DFT results

Crystal  Space group  Case  Theory  Remark  Result  lab value
YFeSi  P4/nmm  -  DFT (PBE)  -  volume 17.7 Å³ per atom  -
TaNi2Pt  I4/mmm  -  DFT (r2SCAN)  -  density 15.41 g/cm³; energy above competing phases 53 meV/atom; cohesive energy 6.22 eV/atom; states at Fermi level 0.36 per eV per atom  -
NaBBr4  I-42m  -  DFT (r2SCAN)  -  density 3.38 g/cm³; energy above competing phases 28 meV/atom; cohesive energy 3.06 eV/atom  -
Ac2FePdO6  C2/m  -  DFT (r2SCAN)  -  formation energy -2.46 eV per atom  -
CdF2·2H2O  C2/m  -  r2SCAN+D4  -  density 3.54 g/cm³; energy above competing phases 16 meV/atom  -
W7ReAlSi3  C2  -  DFT (r2SCAN)  -  density 15.14 g/cm³; energy above competing phases 108 meV/atom; cohesive energy 6.84 eV/atom; states at Fermi level 0.40 per eV per atom  -
CaAl2Te4  P4/nbm  -  r2SCAN+rVV10  -  volume 31.4 Å³ per atom  -
NaBO2  P21/c  -  DFT (r2SCAN)  -  density 2.14 g/cm³; energy above competing phases 43 meV/atom; cohesive energy 5.63 eV/atom  NaBO2 (hexagonal, R-3c): density 2.46 g/cm³ (293 K)
Ca3SnS4  Pmmm  -  hybrid DFT (HSE06)  -  calculated band gap 1.83 eV  -
PbPdF4  I4/mcm  temperature: 300  Boltzmann equation in PET-MAD, on a structure that the potential relaxed and DFT didn't  -  mean lattice thermal conductivity at 300 K by the Boltzmann equation in a learned potential 1.87 W/(m K); lattice thermal conductivity in its best direction at 300 K by the Boltzmann equation in a learned potential 2.16 W/(m K); lattice thermal conductivity in its worst direction at 300 K by the Boltzmann equation in a learned potential 1.73 W/(m K); ratio of the best direction's lattice thermal conductivity to the worst's at 300 K by the Boltzmann equation in a learned potential 1.25; mean lattice thermal conductivity with one isotope of each element at 300 K by the Boltzmann equation in a learned potential 1.88 W/(m K); mean width of the phonons, as a share of their frequency, at 300 K by the Boltzmann equation in a learned potential 5.7 %  -
Pd5InS  P4/mmm  -  DFT (r2SCAN)  -  phonon-limited resistivity at 300 K along the best direction in r2SCAN 33.48 μΩ cm; ratio of the highest to the lowest resistivity by direction in r2SCAN 1.37; phonon-limited resistivity at 77 K by Ziman's formula in r2SCAN 6.46 μΩ cm; rise of the phonon-limited resistivity with temperature at 300 K in r2SCAN 0.36 % per K; Drude lifetime of the electrons at 300 K in r2SCAN 11.6 fs; plasma energy in r2SCAN 3.22 eV  -
α-strontium uranate  -  -  r2SCAN, from the elastic constants  -  longitudinal sound speed of a polycrystal 5.30 km/s; shear sound speed of a polycrystal 2.65 km/s; Debye temperature from the elastic constants 364 K  -
ThPaPt2  P2_1/c  -  DFT (r2SCAN)  -  formation energy -1.11 eV per atom  -
Sc2BeZn  Fm-3m  -  linear response in r2SCAN  -  electron-phonon coupling λ 0.38  -
Li2SnSe3  Cc  -  a switching path (energies and Berry phases in r2SCAN+rVV10)  -  ideal switching field 42.1 MV/cm  -
KMg2Cd2As3  P-4m2  -  DFT (r2SCAN)  -  density 4.30 g/cm³; energy above competing phases 20 meV/atom; cohesive energy 2.45 eV/atom  -
HgIn2S2  P-3m1  -  hybrid DFT (HSE06)  -  calculated least direct gap 1.57 eV  -
RbCN  Pmmn  -  r2SCAN+rVV10  -  volume 25.5 Å³ per atom  -
Mg2ZnPN  P4/mmm  -  hybrid DFT (HSE06)  -  net magnetic moment 0.00 μB per atom  -
Ti3Os  Fm-3m  -  DFT (r2SCAN)  -  density 8.82 g/cm³; cohesive energy 5.97 eV/atom; states at Fermi level 0.533 per eV per atom  -
ordered K0.5Li0.5I  Pna2_1  -  DFT (r2SCAN)  -  volume 38.5 Å³ per atom  -
cubic perovskite rubidium cadmium fluoride  -  -  DFT (r2SCAN)  without LO-TO splitting  highest zone-center phonon frequency 418 cm⁻¹  -
alpha-silicon nitride  P31c  -  hybrid DFT (HSE06)  -  calculated band gap 6.14 eV  optical gap 5.6 eV (powder, diffuse reflectance edge)
KGaSbH  Pmn2_1  -  hybrid DFT (HSE06)  -  calculated least direct gap 1.56 eV; density 3.72 g/cm³; energy above competing phases 9 meV/atom  -
Ge2(BO3)Br  P321  -  r2SCAN+rVV10  -  density 4.08 g/cm³; energy above competing phases 118 meV/atom; cohesive energy 5.03 eV/atom  -
lithium chloride (LiCl)  Pnma  -  DFT (r2SCAN)  -  reflectance at 58.4 nm by TDDFT 5.3 %; reflectance at 30.4 nm by TDDFT 0.17 %; depth of absorption at 58.4 nm by TDDFT 16.5 nm; depth of absorption at 30.4 nm by TDDFT 531.6 nm; depth of absorption at 30.4 nm over that at 58.4 nm 32.2  -
HgFe2S2  I4/mmm  -  DFT (PBEsol)  -  net magnetic moment 0.00 μB per atom  -
Ra3BaI8  Pm-3m  -  r2SCAN+rVV10  -  volume 49.0 Å³ per atom  -
Pa3HfCo4Sn4  P-43m  -  DFT (r2SCAN)  -  net magnetic moment 0.00 μB per atom  -
HgZn2S3  P6_1  -  r2SCAN+rVV10  -  density 5.58 g/cm³; energy above competing phases 25 meV/atom; cohesive energy 2.93 eV/atom  -
Li2CaCu2As2  R-3m  -  DFT (PBEsol)  -  density 4.81 g/cm³; states at Fermi level 0.16 per eV per atom  -
BCN  Amm2  gap: HSE06, wavelength: 589, thickness: 500  an independent-particle absorption spectrum (r2SCAN, shifted to HSE06's gap)  -  calculated height of the onset of absorption above the band gap 0.00 eV; spread of the onset of absorption between polarisations 0.12 eV; limiting solar efficiency of a film 500 nm thick 32.4 %  -